Simulation summary

PBE gives monoclinic Sn$_{2}$CuAg$_{5}$ (Pm, #6) (+1.5% uniaxial strain parallel to [100]) a cell volume per atom of 18.7 Å^3/atom. PBE gives hexagonal AlSn (P6$_{3}$/mmc, #194) a cell volume per atom of 29.8 Å^3/atom. PBE predicts that tetragonal Ta$_{3}$Zn$_{2}$NaO$_{10}$ (P4/mmm, #123) has a cell volume per atom of 14.3 Å^3/atom. LDA gives tetragonal TiHfCaBaO$_{6}$ (I$\bar{4}$, #82) a cell volume per atom of 12.4 Å^3/atom. MEAM (force field) gives L10 FePt (P4/mmm, #123) (pressure: 6 GPa) a cell volume per atom of 12.8 Å^3/atom. In experiments on FePt (P4/mmm) at ambient pressure, the volume is 13.70 Å³/atom (diffraction). MACE-MPA-0 (machine-learned potential) gives tetragonal GaLiCs$_{2}$I$_{6}$ (P4/mmm, #123) (remark: doubtful: it relaxed to a cell whose proportions differ from the given one's by over 8%) a cell volume per atom of 43.8 Å^3/atom. PBE+D3(BJ) gives hexagonal VMo$_{2}$NbS$_{8}$ (P$\bar{6}$m2, #187) a cell volume per atom of 17.4 Å^3/atom. PBEsol gives rhombohedral Bi$_{2}$NiCoIn$_{2}$ (R3m, #160) (+1.5% uniaxial strain parallel to [0001]) a cell volume per atom of 21.1 Å^3/atom. PBEsol predicts that monoclinic Al$_{2}$GaInO$_{6}$ (Cm, #8) has a cell volume per atom of 10.8 Å^3/atom. PBEsol gives tetragonal TiPbO$_{2}$S (P4/mmm, #123) a cell volume per atom of 15.1 Å^3/atom. Stillinger-Weber (force field) predicts that 4H-ZnS (P63mc) (+1.6% biaxial strain in the (0001) plane) has a cell volume per atom of 20.0 Å^3/atom. In experiments on unstrained ZnS (4-layer polytype, P63mc), the volume is 19.81 Å³/atom (diffraction). PBE gives cubic MnAgK$_{2}$F$_{6}$ (Fm$\bar{3}$m, #225) a cell volume per atom of 16.2 Å^3/atom.